Computed values

ScPbIO₆ (P312) by B3LYP → calculated VBM–CBM gap 3.64 eV
BaPb₃ (R3̄m), -1.6% biaxial strain in the (0001) plane by PBEsol → calculated VBM–CBM gap 0.00 eV; vs expt.: unstrained BaPb3 (R-3m): band gap = 0 eV (a metal, no gap)
ZnAl₂Te₄ (zinc aluminum telluride) (P4̄2m) by r2SCAN → calculated VBM–CBM gap 2.00 eV
CoNi₃SiGe (P6̄m2) by r2SCAN → density of states within about 0.2 eV of the Fermi energy 0.630 states/eV per atom
orthorhombic cadmium diphosphide, at 3 GPa by GLLB-SC → hole effective mass m_h* harmonically averaged over directions 0.575 m_0
Ca₂GeP₂ (Cmc2₁) by HSE06 → lattice parameter a 3.801 angstrom, b 19.09 angstrom, c 6.208 angstrom, ρ 3.166 g/cm³, average nearest-neighbor distance 2.591 angstrom
Sr₂MnO₃ (C2/c), -1% biaxial strain in the (001) plane by PET-OMat-S (machine-learned potential) (remark: not the ground state) → strain energy per atom 1.208 meV atom⁻¹, direction-averaged in-plane stress σ_ip (positive for tension) -1.224 GPa
Au3Cu3P2S8 (P1) by r2SCAN → heat of formation -0.22 eV atom⁻¹
Nb2V2B3 (C2/m) by MACE-MPA-0 (machine-learned potential) → B_0 198 GPa
Sc₂InSe (R3m) by PET-MAD-S 1.6 (machine-learned potential) → V/N 22.5 Å³/atom
Mg₄Sc₂N (I4/mmm) by PBEsol → heat of formation -0.10 eV atom⁻¹
ZrTe₅ (zirconium pentatelluride) (Cmcm), -3% biaxial strain in the (001) plane by rev-vdW-DF2 → strain energy per atom 10.76 meV atom⁻¹, direction-averaged in-plane stress σ_ip (positive for tension) -1.857 GPa